Simulation summary

1. HgBeZn2S4 in R3m, rhombohedral: HSE12 calculated minimum direct energy gap 2.379 eV
2. Ba2CoAl in R3m, rhombohedral: vdW-DF-cx calculated energy band gap 0.0 eV
3. LaY5Cl6 in Cm, monoclinic: DFT-LDA (remark: doubtful: it includes the strain energy of another functional's geometry) ΔE_f -1.6 eV per atom
4. Rb2LiIrI2Br4 in C2/m, monoclinic: r2SCAN meta-GGA mean bond length at the Br site for 2-fold coordination 2.591 Å, mean bond length at the I site for 2-fold coordination 2.888 Å
5. TiSnPtS6 in P3m1, trigonal: r2SCAN meta-GGA hole effective mass m_h* harmonically averaged over directions 1.456 m₀
6. Ti2CuSn in P4/mmm, tetragonal: GGA-PBEsol V/N 16 A^3/atom
7. Mg2Zn4TeSSe4 in C2/m, monoclinic: HSE06 hybrid DFT (remark: doubtful) calculated energy band gap 0.2 eV
8. wurtzite InAs in P63mc, +0.8% uniaxial strain along [0001]: GFN1-xTB (tight binding) (remark: without LO-TO splitting) highest Γ-point phonon frequency 231 cm⁻¹ [experiment: InAs (P63mc): highest zone-centre phonon 217.2 cm⁻¹ (nanostructure, 78 K, Raman scattering)]
9. NaK3TiS4 in P-43m: GW (G0W0 from HSE06) calculated minimum direct energy gap 3.997 eV
10. Ag2AuIn in F-43m, cubic: PET-MAD-S 1.6 (machine-learned potential) lowest optical phonon frequency at Γ (imaginary shown as negative) 79.65 cm⁻¹
11. MnAu2Ga in Fm-3m, cubic, +2.4% axial strain in the [110] direction: r2SCAN meta-GGA total magnetic moment per atom 1.0 Bohr magnetons per atom
12. RbLi2YCl6 in R-3, at 6 GPa: SG4 V/N 23 A^3/atom
13. RhPt3 in Pmmm, orthorhombic: rMS-RPBEl average DOS within approximately ±0.2 eV of the Fermi level 1.796 states/eV per atom, average Fermi velocity 3.235 10⁵ m/s
14. A15 Mo3Ir: DFT-LDA average DOS within approximately ±0.2 eV of the Fermi level 1.145 states/eV per atom
15. ordered AgGaSe0.5S0.5Te in C2, monoclinic: PBE0+SOC calculated energy band gap 1.9 eV
16. LuCoPO in P4/nmm, tetragonal, biaxial ε_∥ = -0.75%, (001) plane: GGA-PBEsol average DOS within approximately ±0.2 eV of the Fermi level 0.330 states/eV per atom, spin polarization around the Fermi energy 29.59 %, highest spin magnetic moment among all atomic sites 0.394 μ_B, energy relative to the unstrained structure 1.255 meV per atom, mean in-plane normal stress in the tension-positive convention -1.973 GPa